Within r2SCAN-L, Al2Ga3PSb4 [R3m] (remark: doubtful: it includes the strain energy of another functional's geometry) is found to have an energy of formation of -0.24 eV per atom.
Cu3Pt2Mo3 [R32] was studied in DFT (r2SCAN), where its volume equals 14.5 Å³ per atom.
PtTi3 [Pm-3n] (applied [110]–[001] shear of +2.25%) was studied in M11-L, where its density of states within about 0.2 eV of the Fermi level equals 1.289 states/eV per atom.
Within PET-MAD-S 1.6 (machine-learned potential), BiTe [Fm-3m] is found to have an energy of formation of -0.07 eV per atom. Experimentally, BiTe (P-3m1) has a formation enthalpy of -34 kJ/mol (298 K, EMF of concentration cells).
Within HSE03, Bi2NiMn6 [P-62m] (biaxial ε_∥ = -2%, (10-10) plane) (remark: doubtful) is found to have a spin polarisation near the Fermi level of 15.72 %.
PdSe2 [Fd-3m] was studied in DFT (LDA) (remark: doubtful: it includes the strain energy of another functional's geometry), where its energy relative to the Pnnm structure equals 35.92 meV/atom.
Sr2Fe2O5 [Pbcm] (+1.6% uniaxial strain along [010]) was studied in hybrid DFT (HSE06), where its net moment equals 1.11 μB per atom.
Within hybrid DFT (HSE06), Na6K3SbAs2O12 [I222] (constrained to the Rb3Na6SbAs2O12 lattice) is found to have a computed smallest direct gap of 4.716 eV.
Within MS2, ordered W0.5Mo0.5Ni [P4/mmm] is found to have a density of states within about 0.2 eV of the Fermi level of 0.999 states/eV per atom.
Within SCAN, FeTlF6 [R-3] is found to have a computed band gap of 1.99 eV.
Within optB86b-vdW, Ca2MgAsN [P4/mmm] is found to have an energy of formation of -1.12 eV per atom.
C6Cl2N2S4 [P2_1/c] (at 6 GPa) was studied in HISS, where its computed smallest direct gap equals 1.347 eV.